{"formula": "MoNSeO7", "sg": "P21/c", "xc": "r2SCAN+rVV10", "calculated smallest direct band-gap energy Eg,dir [eV]": 2.92}
{"formula": "francium potassium antimonide Fr2KSb", "sg": "P4/nmm", "xc": "r2SCAN+rVV10", "volume [Å³ per atom]": 45.2}
{"formula": "Si2O3F2", "sg": "P321", "xc": "diffusion Monte Carlo on cohesion (with LDA's fixed nodes, against r2SCAN)", "ΔE_coh (DMC − DFT) [eV per atom]": 0.05}
{"formula": "intermetallic V9InSn2", "sg": "P42/mmc", "xc": "DFT (r2SCAN)", "incompressibility [GPa]": 114}
{"formula": "intermetallic LuGa3", "sg": "I4/mmm", "xc": "DFT (r2SCAN)", "formation energy [eV per atom]": -0.41, "measured": "LuGa3 (Pm-3m): formation enthalpy -209 kJ/mol (high-temperature direct synthesis calorimetry)"}
{"formula": "manganese osmium boride MnOsB2", "sg": "P-6m2", "xc": "DFT (r2SCAN)", "calculated E_gap [eV]": 0.00}
{"formula": "yttrium iron aluminum silicide Y2Fe4AlSi3", "sg": "Amm2", "xc": "DFT (r2SCAN)", "D_calc [g/cm^3]": 5.32, "E_compound − E_competing phases [meV atom⁻¹]": 68, "E_coh [eV per atom]": 4.92, "DOS at EF [per eV per atom]": 0.47}
{"formula": "intermetallic CuAgBi", "sg": "I4/mmm", "xc": "r2SCAN+rVV10", "volume [Å³ per atom]": 19.8}